crystal; symmetry; system; theory; result; measured
zinc-blende InP; F-43m, no. 216; -1% [111] uniaxial strain; PET-OMat-S+D3(BJ) (machine-learned potential); V/N 25.4 Å3/atom; unstrained InP (F-43m): volume = 25.03 Å³/atom (diffraction)
TiAl3; I4/mmm, no. 139; in the VAl3 lattice; LDA; "density of electronic states g(E) within roughly 0.2 eV on either side of the Fermi level 0.419 states/eV per atom; Fermi velocity averaged over the Fermi surface 4.603 10⁵ m/s"; -